| formula | symmetry | system | theory | computed band gap [eV] | measured |
|---|---|---|---|---|---|
| hexagonal WSi2 | #180 | -1% axial strain in the [0001] direction | SCAN | 0.23 | WSi2 (hexagonal, P6222): band gap = 0.4 eV (film, resistivity vs temperature) |
| C16H8Br8GaS4Se8 | #15 | under uniaxial strain of +1% in the [001] direction, other dimensions fixed | HISS | 0.00 | - |
| In2HfBr2I4 | C2/m | +3% biaxial strain in the (100) plane | hybrid DFT (HSE06) | 2.89 | - |
| SnSb2O6 | #15 | - | hybrid DFT (HSE06) | 0.33 | - |
| LaHBrI | P-3m1 | - | DFT (r2SCAN) | 3.63 | - |
| Pt5S5O3 | #8 | - | HSEsol | 1.01 | - |
| WIn8 | I4/mmm | - | hybrid DFT (HSE06) | 0.00 | - |
| C2H6Zn | #14 | under an applied pressure of 3 GPa | HSE06+D3 | 5.54 | - |
| Ta2Au3 | I4/mmm | +2% uniaxial strain along [100] | AM05 | 0.00 | - |
| Zn2CuMgSe4 | #121 | -2% axial strain in the [100] direction | DFT (r2SCAN) | 0.00 | - |
| γ-nitrogen (N) | - | - | HSE06+D3(BJ) | 8.77 | N2 (Pa-3): optical gap = 8.5 eV (film, 6 K, VUV absorption) |
| ordered BaCuCrTe0.5S2.5 | #6 | - | hybrid DFT (HSE06) | 1.31 | - |